Calculated properties

hexagonal Sc3Ru3PS2 [P-62m] was studied in DFT (PBE), where its net magnetic moment μ equals 0.00 μB per atom.

Within DFT (r2SCAN), hexagonal YbAuSb [P63mc] is found to have a cell volume per atom of 24.1 A^3/atom. As measured, it has a volume of 22.87 Å³/atom (diffraction).

Within PET-OMat, harmonic (on a structure that the potential relaxed and DFT didn't), Gd2UO4Se [R-3m] is found to have a MLIP-predicted lowest ω_opt(Γ) (< 0 if imaginary) of 80 cm-1, a highest zone-centre mode wavenumber from an ML force field neglecting LO/TO splitting of 461 cm-1, a MLIP-predicted frequency of the softest cell-doubling mode (negative for an unstable mode) of 39 cm-1, a MLIP minimum phonon frequency ω_min (negative if imaginary, otherwise 0) of 0 cm-1, a highest phonon frequency from a machine-learned interatomic potential of 488 cm-1 and a mean phonon frequency ⟨ω⟩ (MLIP) of 241 cm-1.

tetragonal SrCoRhSi2 [P4/nmm] (no spin) was studied in DFT (r2SCAN), where its theoretical electronic band gap equals 0.00 eV.

Within r2SCANh, YMoO4 [I41/a] is found to have a cell volume per atom of 12.3 A^3/atom.

Within DFT (PBE), tetragonal Zr2Ir5AlB2 [P4/mbm] is found to have a formation energy per atom of -0.83 eV per atom.

tetragonal KIr2P2 [I4/mmm] was studied in the RPA on formation and cohesion (on PBEsol's orbitals), where its ΔEf^RPA equals -0.57 eV per atom.

Within r2SCAN+D4, 1T-ZrSe2 is found to have a crystallographic density Dx of 5.29 g cm⁻³ and an energy relative to competing phases of -134 meV atom⁻¹. In the lab, ZrSe2 (P-3m1) shows a density of 5.47 g/cm³.

Within r2SCAN+U, Fe7O12 [P-1] is found to have a formation energy per atom of -1.43 eV per atom.

tetragonal CsNiCoF7 [P4mm] was studied in r2SCAN+U, where its net magnetic moment μ equals 0.00 μB per atom.

tetragonal Mg9Tl2Pb2 [P4/mmm] was studied in DFT (r2SCAN), where its crystallographic density Dx equals 5.30 g cm⁻³, its energy relative to competing phases equals 29 meV atom⁻¹, its cohesive energy equals 2.02 eV per atom and its density of states at the Fermi level equals 0.19 per eV per atom.

Within r2SCAN+rVV10, PbFCl-type YOCl is found to have a formation energy per atom of -3.51 eV per atom. Experiment gives YOCl (P4/nmm) a formation enthalpy of -1005 kJ/mol (powder, 298 K, solution calorimetry in 4 N HCl).

tetragonal Na2BeSiO4 [I-4] was studied in r2SCANh, where its theoretical direct band gap equals 6.78 eV and its crystallographic density Dx equals 2.93 g cm⁻³.

rutile-type MgH2 was studied in DFT (PBE), where its net magnetic moment μ equals 0.00 μB per atom.

Within DFT (r2SCAN), tetragonal Y5P4 [I4/m] is found to have a formation energy per atom of -1.66 eV per atom.

hexagonal GdCo3B2 [P6/mmm] was studied in DFT (PBE), where its theoretical electronic band gap equals 0.00 eV.

tetragonal MgHf3OsRh3 [P4/nmm] was studied in DFT (PBE), where its cell volume per atom equals 16.9 A^3/atom.

triclinic Mg2FeMoO6 [P1] was studied in r2SCAN+U, where its cell volume per atom equals 10.6 A^3/atom.

W2InC [P63/mmc] was studied in DFT (r2SCAN), where its crystallographic density Dx equals 14.25 g cm⁻³, its cohesive energy equals 6.18 eV per atom and its density of states at the Fermi level equals 0.873 per eV per atom.

Within DFT (r2SCAN), tetragonal Cs3InSn5 [I4mm] is found to have a theoretical direct band gap of 0.82 eV.

orthorhombic KNbS3 [Cmcm] was studied in HSEsol, where its theoretical direct band gap equals 1.15 eV, its crystallographic density Dx equals 2.85 g cm⁻³ and its energy relative to competing phases equals 88 meV atom⁻¹.

Rb2U3O10 [I4/mmm] was studied in r2SCAN+U, where its formation energy per atom equals -2.90 eV per atom.

cubic SrF2 was studied in the Bethe-Salpeter equation (on r2SCAN's bands), where its BSE-calculated electron–hole binding energy of the lowest-lying spin-singlet exciton equals 1.397 eV, its first bright exciton energy above S1 equals 0.000 meV, its first bright exciton's total oscillator strength equals 9.67 per nm³, its oscillator strength of the first bright exciton along its strongest polarization direction equals 9.7 per nm³ and its ΔEST equals 172.8 meV.

KSbO3 [Fd-3m] was studied in hybrid DFT (HSE06), where its theoretical electronic band gap equals 3.22 eV.

Within DFT (r2SCAN), Ge2SeS [P63mc] is found to have a clamped-ion permittivity ε∞ computed with the r2SCAN functional of 13.94.

Within r2SCAN+D4, AlSbO3 [R-3] is found to have a crystallographic density Dx of 4.68 g cm⁻³ and an energy relative to competing phases of -7 meV atom⁻¹.

Within DFT (r2SCAN), rhombohedral NaMgCl3 [R-3] is found to have a bulk modulus of 32 GPa.

orthorhombic AgBiSe2 [Pnma] was studied in r2SCAN+D4, where its formation energy per atom equals -0.28 eV per atom. When AgBiSe2 (P-3m1) is measured, the formation enthalpy is -94.1 kJ/mol (298 K, EMF).

monoclinic Na2ZrS3 [C2/m] was studied in rev-vdW-DF2, where its ΔE for S(s) release equals 2.34 eV per atom and its first-step mass loss due to S release equals 13.7 %.

Within r2SCAN+rVV10, monoclinic KInSnS4 [P2/m] is found to have a cell volume per atom of 26.1 A^3/atom.

Within hybrid DFT (HSE06), hexagonal KCaBi [P-62m] is found to have a theoretical electronic band gap of 0.57 eV.

monoclinic Bi2SnO5 [C2/c] was studied in DFT (r2SCAN), where its formation energy per atom equals -1.39 eV per atom.